First-principles data

## orthorhombic MnCoPdNi (Pmm2), (110) face, 4.2 Å thick
DFT-PBEsol results
net spin moment: 1.65 μB/atom

## MoTaTe4 (P-6m2), neutral Mo-on-Ta antisite, 24-atom cell
rev-vdW-DF2 results
remark: doubtful: the cells may differ in a second way, such as a distortion that only some of them made, so their differences needn't come from the stated change
DOS near EF (about ±0.4 eV): 0.354 states/eV per atom

## inverse spinel MgGa2O4 (Imma), point defect Zn_Ga (4-fold site), 1 out of 16
DFT-r2SCAN results
ΔE_sub: 3.43 eV

## monoclinic AlCl3 (C2/m)
DFT (LDA) results
cell volume per atom: 20.7 Å3/atom
measured: volume 22.09 Å³/atom (diffraction)

## trigonal LiInTe2 (P3m1)
DFT-HSE06 results
calculated max. energy gap near EF: 0.729 eV
calculated occupied-unoccupied gap: 0.729 eV
measured: LiInTe2 (tetragonal, I-42d): band gap 1.5 eV (direct)

## NbW2CN2 (C2), (100) surface, 9.1 Å film
DFT-PBE results
DOS near EF (about ±0.2 eV): 0.375 states/eV per atom

## TiN, (001) face, 10.5 Å thick
DFT-PBEsol results
work function Φ: 2.96 eV
measured: TiN (Fm-3m): work function 4.7 eV

## CsCl-type RuSi (Pm-3m), neutral Ru vacancy, 32-atom cell
DFT-r2SCAN results
remark: doubtful
DOS near EF (about ±0.4 eV): 0.189 states/eV per atom

## monoclinic PbGa2GeTe2 (C2/m), isolated sheet, 1-layer slab
DFT (LDA) results
DOS near EF (about ±0.2 eV): 0.042 states/eV per atom

## rhombohedral Zn5S2Se2Te (R3m), (11-20) face, 6.1 Å thick
MACE-MPA-0 (machine-learned potential) results
γ_surf: 0.28 J m-2

## orthorhombic PtSi (Pnma), (100) surface, 8.4 Å film
DFT-PBE results
DOS near EF (about ±0.2 eV): 0.357 states/eV per atom

## InGa2N3 (Imm2), (010) surface, 5.0 Å film
HSE06@PBE results
electron affinity χ: 4.76 eV

## orthorhombic CaZn3O4 (Amm2), point defect N_O (next to 2 Ca and 2 Zn), 12.5% N-doped
DFT-r2SCAN results
total spin magnetic moment of the cell: 1 Bohr magnetons

## monoclinic SnGe3O8 (C2/m)
SevenNet-0 (machine-learned potential) results
formation enthalpy: -1.64 eV per atom

## tetragonal ScBiO2Te (I4mm), point defect Pb_Bi, 1 out of 5
PET-OMat-S (machine-learned potential) results
ΔE_sub: -0.19 eV

## orthorhombic Pd2Ga (Pnma), (001) face, 11.7 Å thick
PET-OMAD-S (machine-learned potential) results
γ_surf: 1.62 J m-2